First-principles data

Q: What does DFT-LDA give for Pb$_2$Si$_3$C$_3$Sn$_2$ in R3m, #160?
A: The a-axis lattice constant is 3.205 angstrom, the unit-cell parameter c is 59.67 angstrom, the density ρ is 7.245 g/cm3, the mean nearest-neighbour (NN) spacing is 2.251 angstrom, the min. C–1NN distance is 1.830 angstrom and the longest center-to-vertex distance in the C coordination polyhedron is 2.057 angstrom.

Q: What does DFT (PBE) give for LiScCoH$_5$ in P4/nmm, #129 (-1.5% biaxial strain in the (001) plane)?
A: The a-axis lattice constant is 4.444 angstrom, the unit-cell parameter c is 6.623 angstrom, the density ρ is 2.942 g/cm3, the mean nearest-neighbour (NN) spacing is 1.717 angstrom, the min. Co–1NN distance is 1.549 angstrom and the longest center-to-vertex distance in the Co coordination polyhedron is 1.580 angstrom.

Q: What does DFT (PBEsol) give for NaAgIn$_2$S$_4$ in C2/m, #12 (at 1 GPa)?
A: The a-axis lattice constant is 14.52 angstrom, the b lattice parameter is 3.744 angstrom, the unit-cell parameter c is 6.433 angstrom, the density ρ is 5.124 g/cm3, the mean nearest-neighbour (NN) spacing is 2.647 angstrom and the min. Na–1NN distance is 2.792 angstrom.

Task: estimate the DFT (PBE) result for Pr3Co13B2 in P6/mmm.
Answer: a-axis lattice constant 5.093 angstrom and unit-cell parameter c 10.73 angstrom
In the lab, it shows a = 5.092 Å (298 K).

Task: estimate the PBE+D3(BJ) result for WMoS$_2$Se$_2$ in P$\bar{6}$m2, #187 (+1.5% uniaxial strain along [1-100]).
Answer: a-axis lattice constant 3.245 angstrom, unit-cell parameter c 12.43 angstrom, density ρ 7.419 g/cm3, mean nearest-neighbour (NN) spacing 2.467 angstrom, min. Mo–1NN distance 2.514 angstrom and longest center-to-vertex distance in the Mo coordination polyhedron 2.524 angstrom

Q: What does DFT (PBE) give for willemite-II silicon nitride (-1% biaxial strain in the (111) plane)?
A: The a-axis lattice constant is 6.454 angstrom, the density ρ is 3.466 g/cm3, the mean nearest-neighbour (NN) spacing is 1.744 angstrom, the min. N–1NN distance is 1.742 angstrom, the longest center-to-vertex distance in the N coordination polyhedron is 1.752 angstrom and the strain perpendicular to the (111) plane is 0.436 %.
Experimentally, unstrained Si3N4 (phase not stated) has a density of 3.184 g/cm³.

Task: estimate the PBE+D3(BJ) result for HfTiPtSe$_6$ in P3m1, #156.
Answer: a-axis lattice constant 3.660 angstrom, unit-cell parameter c 16.95 angstrom, density ρ 7.562 g/cm3, mean nearest-neighbour (NN) spacing 2.580 angstrom, min. Pt–1NN distance 2.500 angstrom and longest center-to-vertex distance in the Pt coordination polyhedron 2.505 angstrom

Task: estimate the PBE+U result for NaFeGe$_3$O$_8$ in P$\bar{1}$, #2.
Answer: a-axis lattice constant 7.623 angstrom, b lattice parameter 7.815 angstrom and unit-cell parameter c 8.279 angstrom

Q: What does DFT (PBE) give for gallium antimonide-I?
A: The a-axis lattice constant is 6.211 angstrom, the density ρ is 5.309 g/cm3, the mean nearest-neighbour (NN) spacing is 2.689 angstrom, the min. Sb–1NN distance is 2.689 angstrom and the longest center-to-vertex distance in the Sb coordination polyhedron is 2.689 angstrom.
As measured, GaSb (F-43m) has a = 6.096 Å (zincblende, 298 K) and a density of 5.619 g/cm³ (sphalerite).

Task: estimate the DFT (PBEsol) result for Sr$_2$Cu$_3$O$_4$Br$_2$ in I4/mmm, #139.
Answer: a-axis lattice constant 5.449 angstrom, unit-cell parameter c 13.36 angstrom, density ρ 4.937 g/cm3, mean nearest-neighbour (NN) spacing 2.273 angstrom, min. Sr–1NN distance 2.602 angstrom and longest center-to-vertex distance in the Sr coordination polyhedron 2.602 angstrom
Measurements on it find a = 5.489, c = 13.306 Å (diffraction).

Q: What does PBE+D3(BJ) give for WMoSe$_3$Te in P3m1, #156?
A: The a-axis lattice constant is 3.328 angstrom, the unit-cell parameter c is 25.96 angstrom, the density ρ is 8.595 g/cm3, the mean nearest-neighbour (NN) spacing is 2.564 angstrom, the min. Te–1NN distance is 2.695 angstrom and the longest center-to-vertex distance in the Te coordination polyhedron is 2.704 angstrom.

Task: estimate the DFT (PBEsol) result for 10H-zinc sulphide.
Answer: a-axis lattice constant 3.790 angstrom, unit-cell parameter c 30.97 angstrom, density ρ 4.201 g/cm3, mean nearest-neighbour (NN) spacing 2.321 angstrom and minimum pair distance r$_{min}$ around Zn sites 2.320 angstrom
Experiment gives it a = 3.824, c = 31.2 Å (wurtzite 10H). Experiment gives ZnS (α, hexagonal, P63mc) a density of 3.98 g/cm³.

Task: estimate the r2SCAN meta-GGA result for WSe$_3$ (tungsten triselenide) in P6/mmm, #191 (at 8 GPa).
Answer: a-axis lattice constant 9.185 angstrom, unit-cell parameter c 4.758 angstrom, density ρ 6.030 g/cm3, mean nearest-neighbour (NN) spacing 2.397 angstrom and ⟨d$_{NN}$⟩ (Se site, 2-fold coordination) 2.403 angstrom

Q: What does r2SCAN meta-GGA give for NbV$_4$Si$_3$ in I4/mcm, #140?
A: The a-axis lattice constant is 9.497 angstrom, the unit-cell parameter c is 4.820 angstrom, the density ρ is 5.819 g/cm3, the mean nearest-neighbour (NN) spacing is 2.453 angstrom, the min. V–1NN distance is 2.467 angstrom and the longest center-to-vertex distance in the V coordination polyhedron is 3.147 angstrom.

Q: What does DFT (PBE) give for BaMgSe$_2$ in R$\bar{3}$m, #166 (at 4 GPa)?
A: The a-axis lattice constant is 4.197 angstrom, the unit-cell parameter c is 20.71 angstrom, the density ρ is 5.038 g/cm3, the mean nearest-neighbour (NN) spacing is 2.891 angstrom, the min. Ba–1NN distance is 3.181 angstrom and the longest center-to-vertex distance in the Ba coordination polyhedron is 3.181 angstrom.

Task: estimate the DFT (PBE) result for MnP$_2$FeO$_6$ in R3, #146 (-1% biaxial strain in the (0001) plane).
Answer: a-axis lattice constant 5.567 angstrom, unit-cell parameter c 17.20 angstrom, density ρ 2.900 g/cm3, mean nearest-neighbour (NN) spacing 1.658 angstrom, min. Mn–1NN distance 2.025 angstrom and longest center-to-vertex distance in the Mn coordination polyhedron 2.025 angstrom

Task: estimate the DFT (PBE) result for Pb$_2$ZrTiO$_6$ (PZT 50/50) in I4mm, #107.
Answer: a-axis lattice constant 5.624 angstrom, unit-cell parameter c 9.206 angstrom, density ρ 7.409 g/cm3 and mean nearest-neighbour (NN) spacing 2.033 angstrom

Task: estimate the r2SCAN meta-GGA result for Ge5Se4Te in C2/m (at 1.5 GPa).
Answer: a-axis lattice constant 13.23 angstrom, b lattice parameter 3.996 angstrom, unit-cell parameter c 9.783 angstrom, density ρ 5.948 g/cm3, mean nearest-neighbour (NN) spacing 2.759 angstrom and dilatation ΔV/V -2.579 %

Task: estimate the DFT (PBE) result for MnFeNi$_6$ in P4/mmm, #123.
Answer: a-axis lattice constant 5.030 angstrom, unit-cell parameter c 3.564 angstrom, density ρ 8.525 g/cm3 and mean nearest-neighbour (NN) spacing 2.502 angstrom

Task: estimate the PBE+D3(BJ) result for HfSSe in P3m1, #156.
Answer: a-axis lattice constant 3.660 angstrom, unit-cell parameter c 5.912 angstrom, density ρ 7.009 g/cm3, mean nearest-neighbour (NN) spacing 2.583 angstrom, min. S–1NN distance 2.540 angstrom and longest center-to-vertex distance in the S coordination polyhedron 2.540 angstrom

Task: estimate the DFT-LDA result for an isolated sheet of BiNbSe$_4$ (+1.5% uniaxial strain in its plane, at right angles to a shortest lattice vector).
Answer: a-axis lattice constant 3.599 angstrom, b lattice parameter 6.959 angstrom, mean nearest-neighbour (NN) spacing 2.614 angstrom, thickness between the outermost atoms 3.223 angstrom, min. Bi–1NN distance 2.845 angstrom and longest center-to-vertex distance in the Bi coordination polyhedron 2.850 angstrom

Q: What does r2SCAN meta-GGA give for ZrTiSi$_2$O$_8$ in P3, #143?
A: The a-axis lattice constant is 5.291 angstrom, the unit-cell parameter c is 9.586 angstrom, the density ρ is 2.309 g/cm3 and the mean nearest-neighbour (NN) spacing is 1.706 angstrom.

Q: What does DFT (PBEsol) give for InAlPAs in Pmm2, #25 (-1.5% biaxial strain in the (001) plane)?
A: The a-axis lattice constant is 4.007 angstrom, the b lattice parameter is 4.032 angstrom, the unit-cell parameter c is 5.864 angstrom, the density ρ is 4.341 g/cm3, the mean nearest-neighbour (NN) spacing is 2.439 angstrom and the min. As–1NN distance is 2.448 angstrom.

Q: What does r2SCAN meta-GGA give for CaPbW$_2$O$_8$ in I$\bar{4}$, #82 (at 15 GPa)?
A: The a-axis lattice constant is 5.176 angstrom, the unit-cell parameter c is 10.96 angstrom, the density ρ is 8.405 g/cm3, the mean nearest-neighbour (NN) spacing is 1.883 angstrom and the ⟨d$_{NN}$⟩ (Pb site, 8-fold coordination) is 2.449 angstrom.